First-principles data

Formula & Space group & System & measured & Theory & Remark & Result \\
\hline
thortveitite-type yttrium disilicate & - & +2% biaxial strain parallel to (001), zero out-of-plane strain & - & HISS & - & calculated smallest direct gap 7.261 eV \\
Na$_2$Cu$_2$SeTe & P$\bar{6}$m2 & - & - & PBEsol & - & elastic constant C44 12.34 GPa; Poisson's ratio (Hill average) 0.278; longitudinal speed of sound in a polycrystal 3.689 km/s; transverse speed of sound in a polycrystal 2.045 km/s; elastic Debye temperature 243.3 K \\
MgYPdAg & F-43m & - & - & HSE06 & - & calculated band gap 0.00 eV \\
low quartz (silica) & - & - & formation enthalpy -910.9 kJ/mol, or -3.147 eV/atom (298 K, Kubaschewski thermochemical tables) & LDA & doubtful: it includes the strain energy of another functional's geometry & formation energy -3.16 eV per atom \\
B3PAsSb & Cm & - & - & PET-OMAD-S (machine-learned potential) & - & formation energy 0.01 eV per atom \\
Mo4GaGeC2 & P-6m2 & - & - & PBEsol & - & density of states within about 0.2 eV of the Fermi level 0.523 states/eV per atom; shear modulus (Hill average) 102.6 GPa; Young's modulus (Hill average) 266.1 GPa; elastic constant C11 328.0 GPa; elastic constant C12 128.0 GPa; elastic constant C13 181.5 GPa \\
Au$_2$Ga$_2$SeTe$_3$ & C2 & - & - & PBEsol & without LO-TO splitting & highest zone-center phonon frequency 213 cm⁻¹ \\
Pb5C4Ge & I-4m2 & - & - & HSE06 & - & volume 20.8 Å³ per atom \\
Lu$_4$SnC$_2$P & P$\bar{6}$m2 & - & - & r2SCAN & - & elastic constant C33 200.3 GPa; elastic constant C44 63.26 GPa; Poisson's ratio (Hill average) 0.233; longitudinal speed of sound in a polycrystal 4.287 km/s; transverse speed of sound in a polycrystal 2.529 km/s; elastic Debye temperature 311.1 K \\
C40 tantalum digermanide & - & - & - & LDA & - & density of states within about 0.2 eV of the Fermi level 0.382 states/eV per atom \\
Cs$_4$KCuO$_2$S & P4/mmm & - & - & MACE-MPA-0+D3(BJ) (machine-learned potential) & without LO-TO splitting & highest zone-center phonon frequency 623 cm⁻¹ \\
HfCo$_2$Ag & P4/mmm & - & - & r2SCAN & - & lattice constant a 4.006 Å; lattice constant c 3.524 Å; density 11.87 g/cm³; mean distance to the nearest neighbour 2.668 Å; mean distance from Ag to its 12 nearest neighbours 2.723 Å \\
dititanium nitride & P$\bar{3}$m1 & sheared by +2.4% between the [11$\bar{2}$0] and [1$\bar{1}$00] axes & - & GFN1-xTB (tight binding) & without LO-TO splitting & highest zone-center phonon frequency 365 cm⁻¹ \\
Ag$_2$ZnSiS$_2$Se$_2$ & Fmm2 & - & - & PET-OMAD-S (machine-learned potential) & - & bulk modulus 65 GPa \\
AlGa3Te4 & Pm-3m & - & - & HSE06 & doubtful & energy of mixing from GaTe and AlTe in the Fm-3m structure -10.93 meV/atom \\
TaTi$_2$W$_3$ & P4/mmm & - & - & PBEsol & - & volume 15.9 Å³ per atom \\
Co$_6$Zn$_3$Sn$_2$Pb & Immm & - & - & MACE-MPA-0 (machine-learned potential) & - & formation energy 0.08 eV per atom \\
Ir2Zn3 & P-3m1 & - & - & PET-OMat-S (machine-learned potential) & without LO-TO splitting & highest zone-center phonon frequency 253 cm⁻¹ \\
CaAgSi$_3$ & I4mm & - & - & PBEsol & - & volume 18.4 Å³ per atom \\
Ta$_5$MoN$_6$ & Imm2 & - & - & r2SCAN & - & formation energy -1.21 eV per atom \\
In$_4$N$_2$PAs & Pm & - & - & r2SCAN & - & lattice constant a 6.470 Å; lattice constant b 3.855 Å; lattice constant c 6.712 Å; density 5.885 g/cm³; mean distance to the nearest neighbour 2.284 Å; β of the conventional cell 90.04 ° \\
Ta$_4$AsP$_3$ & Cm & - & - & PET-OMat-S (machine-learned potential) & - & formation energy -0.82 eV per atom \\
PtCuGa & P6$_3$/mmc & - & - & HSE06 & doubtful: it includes the strain energy of another functional's geometry & formation energy -0.49 eV per atom \\
Bi2Te3-type indium(III) telluride & - & under uniaxial strain of +4.5% in the [11$\bar{2}$0] direction, other dimensions fixed & - & r²SCAN+D3(BJ) & - & density of states within about 0.2 eV of the Fermi level 0.239 states/eV per atom; energy relative to the unstrained cell 13.69 meV/atom; uniaxial stress, positive in tension 2.959 GPa \\
C15 Laves phase TaV$_2$ & - & - & - & PET-OMat-S (machine-learned potential) & without LO-TO splitting & highest zone-center phonon frequency 347 cm⁻¹ \\
ScTiPt$_2$ & P4/mmm & - & - & PBEsol & - & formation energy -0.99 eV per atom \\
Na$_2$ThAs$_2$ & P$\bar{3}$m1 & - & - & PBEsol & - & calculated band gap 1.21 eV \\
LiScIrSb & F$\bar{4}$3m & - & - & MS2 & - & mean electron effective mass 2.00 electron masses \\
ScInN$_2$ & I4$_1$/amd & - & - & HSE06 & - & calculated band gap 2.45 eV \\
RbGaBr2Cl & P-1 & - & - & r2SCAN & - & mean distance from Br to its nearest neighbour 2.393 Å \\
W5Ag & Cmmm & +1% biaxial strain in the (001) plane & - & MACE-MPA-0 (machine-learned potential) & - & energy relative to the unstrained cell 3.993 meV/atom; mean in-plane stress, positive in tension 3.819 GPa \\
YNiB$_2$ & Amm2 & +2.25% uniaxial deformation along [100] & - & HSEsol & - & volume 13.5 Å³ per atom \\